Formula; Space group; Case; Theory; Remark; Result; measured
PtSn₂TiS₈; P2/m; point defect Hᵢ⁰, 24-atom cell, from the pure elements; LDA; doubtful: it relaxed to a cell whose proportions differ from the given one's by over 8%; defect formation enthalpy ΔH_f -0.18 eV; -
ZrTi5Pt4Ni2; Pm; -; BEEF-vdW; -; mean density of states in a window of roughly ±0.4 eV centred on E_F 0.851 states/eV per atom; -
GaTaO₄ (gallium tantalate); Pnc2; point defect Va(O)⁰ (next to 2 Ga and 1 Ta), 24-atom cell, from the pure elements; r2SCAN; -; defect formation enthalpy ΔH_f 5.36 eV; -
SnGaNiSiO₆; R3; -; PBEsol; -; net magnetization 0.15 μB/atom; -
TiW5AlCu; Pmm2; -; PBEsol+DMFT; -; "maximum long-time d-shell magnetic moment in the paramagnetic phase 0.123 μ_B; maximum instantaneous local moment of a d shell 1.596 μ_B; ratio of the quasiparticle effective mass to the band mass 1.031"; -
Bi₃Mn₂(0001); R3̄c; 8.7 Å film; MACE-MPA-0 (machine-learned potential); -; surface energy σ 0.78 J m⁻²; -
Al₃FeSc₄(110); P4/mmm; 11.3 Å film; PBEsol; -; surface energy σ 1.68 J m⁻²; -
Hf2TiPd4As4; P1; neutral Hf-on-As antisite (next to 2 Hf, 4 Pd and 2 Ti), 33-atom cell, from the pure elements; PET-OMat-S (machine-learned potential); -; defect formation enthalpy ΔH_f 0.50 eV; -
AlZn₄; -; (101̄1) surface slab, about 10 Å thick ({733} on the underlying cubic axes), with Li for the outermost Zn; PBEsol; -; "nearest-neighbor distance averaged over all atoms 2.629 angstrom; out-of-plane distance between the outermost atoms 9.618 angstrom; shortest interatomic distance between a substituted site and the remainder of the film 2.689 angstrom"; -
Sn₂Al₃RuSc₃(101̄0); P6̄2m; 12.0 Å film; SevenNet-l3i5 (machine-learned potential); -; surface energy σ 0.94 J m⁻²; -
double perovskite PtNiLa₂O₆; -; point defect Va(La)⁰, 40-atom cell, from the pure elements; r²SCAN+rVV10; doubtful: it includes the strain energy of another functional's geometry; defect formation enthalpy ΔH_f 12.10 eV; -
ordered In₀.₅Ga₁.₅NAs; Cmm2; point defect C(N), 1 in 8; r2SCAN; -; substitutional energy 1.39 eV; -
MgH2OCl2; Pnma; (100) surface, 13.2 Å film; BLYP; doubtful: it includes the strain energy of another functional's geometry; surface energy σ 0.19 J m⁻²; -
SnFe₅; P3̄m1; point defect Sn(Fe)⁰ (next to 8 Fe and 3 Sn), 36-atom cell, Sn-rich; r2SCAN; doubtful: it includes the strain energy of another functional's geometry; defect formation enthalpy ΔH_f 2.61 eV; -
Bi₄Si₃O₁₂ (bismuth orthosilicate); I4̄3d; point defect Cd(Bi), 1 in 8; r2SCAN; -; "computed maximum gap around the Fermi energy 4.215 eV; computed HOMO-LUMO gap 0.000 eV"; undoped Bi4Si3O12 (I-43d): optical gap 4.35 eV (single crystal, transmission cut-off wavelength)
Cu₂UP₂(112̄0); P3̄m1; 3.8 Å film; LDA; -; work function Φ 4.05 eV; -
CdCs₂GeTe₄(100); I4̄2m; 18.0 Å film; PBEsol; -; ionization potential (IP) 5.04 eV; -
AgPt₂B(112̄0); R3m; 9.1 Å film; r2SCAN; -; work function Φ 4.84 eV; -
ordered Hf₀.₅Zr₀.₅TaSe₄; C2/m; -; rVV10; -; computed energy gap 0.00 eV; -
Bi2O2Se; I4/mmm; Co substituting for Bi, 1 in 10; PBEsol+SOC; -; "total spin magnetic moment of the cell 1.994 μ_B; highest spin magnetic moment among all atomic sites 1.495 μ_B; largest magnitude of the atomic orbital moment μ_L 0.027 μ_B"; -
rhombohedral potassium niobate; -; point defect Sn(Nb), 1 in 7; PBEsol; -; "computed maximum gap around the Fermi energy 2.173 eV; computed HOMO-LUMO gap 0.000 eV"; -
In₃Sr₉O₂; P3̄m1; point defect In(Sr)⁰ (12-fold site), 28-atom cell, from the pure elements; r²SCAN+SOC; -; defect formation enthalpy ΔH_f 0.88 eV; -
Mo₂WTaS₈; Pm; -; PBEsol+DMFT; -; "maximum long-time d-shell magnetic moment in the paramagnetic phase 0.134 μ_B; maximum instantaneous local moment of a d shell 1.741 μ_B"; -
InZr₂N MAX phase; -; -; HSE06; -; mean density of states in a window of roughly ±0.4 eV centred on E_F 0.327 states/eV per atom; -